DFT results

r²SCAN predicts that KAlSeTe (space group I212121) (uniaxial strain ∥ [010]: +3.6%) (remark: without LO-TO splitting) has a highest optical phonon frequency at Γ of 376 1/cm.
HSE gives Rb2BaCd2O4 (space group C2/m) (on the lattice of Cs2BaCd2O4) (remark: without LO-TO splitting) a highest optical phonon frequency at Γ of 465 1/cm.
r²SCAN predicts that Nb3Zn (space group Pm-3m) (remark: without LO-TO splitting) has a highest optical phonon frequency at Γ of 242 1/cm.
PET-MAD-S 1.6 (machine-learned potential) gives Zn2LaPtGa (space group I4mm) (remark: without LO-TO splitting) a highest optical phonon frequency at Γ of 205 1/cm.
GGA-PBEsol predicts that ordered Mg0.25Cd0.75Te (space group R3m) (remark: without LO-TO splitting) has a highest optical phonon frequency at Γ of 259 1/cm.
r²SCAN gives MgPb4Se5 (space group C2/m) (remark: without LO-TO splitting) a highest optical phonon frequency at Γ of 190 1/cm.
SevenNet-l3i5 (machine-learned potential) gives MoFe2ScN (space group P4/mmm) (remark: not the ground state; without LO-TO splitting) a highest optical phonon frequency at Γ of 448 1/cm.
r²SCAN predicts that Mg4Te3O (space group P-43m) (remark: without LO-TO splitting) has a highest optical phonon frequency at Γ of 387 1/cm.
GFN1-xTB (tight binding) gives CTi2 (space group P-3m1) (remark: without LO-TO splitting) a highest optical phonon frequency at Γ of 442 1/cm.
GGA-PBEsol gives W7Ag (space group C2/m) (remark: without LO-TO splitting) a highest optical phonon frequency at Γ of 236 1/cm.
GGA-PBEsol gives HfGe3Si2N8 (space group R3m) (remark: without LO-TO splitting) a highest optical phonon frequency at Γ of 974 1/cm.
HSE predicts that BaHfAs2 (space group P63/mmc) (remark: without LO-TO splitting) has a highest optical phonon frequency at Γ of 207 1/cm.
SevenNet-l3i5 (machine-learned potential) predicts that Mg2Hg4Se5S (space group Cm) ((100) biaxial strain, ε = +1.5%) (remark: without LO-TO splitting) has a highest optical phonon frequency at Γ of 304 1/cm.
HSE gives HfZrN (space group Cmmm) (remark: without LO-TO splitting) a highest optical phonon frequency at Γ of 570 1/cm.
r²SCAN gives HfTiNiSi3 (space group Amm2) (remark: without LO-TO splitting) a highest optical phonon frequency at Γ of 407 1/cm.
GGA-PBEsol gives CrNi4 (space group I4/m) (on the lattice of WNi4) (remark: without LO-TO splitting) a highest optical phonon frequency at Γ of 246 1/cm.
rVV10 gives BCl3 (space group P63/m) (at 2 GPa) (remark: without LO-TO splitting) a highest optical phonon frequency at Γ of 893 1/cm.
GGA-PBEsol predicts that Ga2AlNAs2 (space group I-4m2) (at 5 GPa) (remark: without LO-TO splitting) has a highest optical phonon frequency at Γ of 479 1/cm.
HSE predicts that fluorite-type PtAl2 (space group Fm-3m) (remark: without LO-TO splitting) has a highest optical phonon frequency at Γ of 296 1/cm.
GGA-PBEsol predicts that Rb2PI5 (space group I4mm) (remark: without LO-TO splitting) has a highest optical phonon frequency at Γ of 329 1/cm.
HSE06+D3(BJ) predicts that SrGa2H6 (space group R3m) (remark: without LO-TO splitting) has a highest optical phonon frequency at Γ of 1879 1/cm.
optB88-vdW predicts that AgIn2AsSe2 (space group I-4m2) (remark: without LO-TO splitting) has a highest optical phonon frequency at Γ of 209 1/cm.
DFT-LDA gives LiTiRuP (space group F-43m) (remark: without LO-TO splitting) a highest optical phonon frequency at Γ of 468 1/cm.
Stillinger-Weber (force field) gives zinc-blende HgSe ((110) biaxial strain, ε = -1%) (remark: without LO-TO splitting) a highest optical phonon frequency at Γ of 219 1/cm. Measurements on unstrained HgSe (F-43m) find a highest zone-centre phonon of 132 cm⁻¹ (far-infrared reflectivity).
GGA-PBEsol gives MoRu3Co2 (space group P-6m2) (remark: without LO-TO splitting) a highest optical phonon frequency at Γ of 286 1/cm.
PBEsol+SOC predicts that InAl3AsSb3 (space group Amm2) (remark: without LO-TO splitting) has a highest optical phonon frequency at Γ of 337 1/cm.
r²SCAN gives 9R-BaRuO3 (space group R-3m) (uniaxial strain ∥ [0001]: +1.6%) (remark: without LO-TO splitting) a highest optical phonon frequency at Γ of 646 1/cm. In the lab, unstrained BaRuO3 (9-layer polytype, R-3m) shows a highest zone-centre phonon of 625 cm⁻¹ (single crystal, 300 K, Raman scattering).
HISS+SOC gives Mg2CdHgTe4 (space group I-4) (remark: without LO-TO splitting) a highest optical phonon frequency at Γ of 259 1/cm.
r²SCAN gives Ca2CuO2Br (space group R-3m) (remark: without LO-TO splitting) a highest optical phonon frequency at Γ of 649 1/cm.
GGA-PBEsol gives ZrTiCuIn (space group P4mm) (remark: without LO-TO splitting) a highest optical phonon frequency at Γ of 229 1/cm.
PET-OMAD-S (machine-learned potential) predicts that Cd4SnS5 (space group I4/mmm) (at 2 GPa) (remark: without LO-TO splitting) has a highest optical phonon frequency at Γ of 275 1/cm.
GGA-PBEsol gives Ge7S5SeTe (space group R3m) (remark: without LO-TO splitting) a highest optical phonon frequency at Γ of 258 1/cm.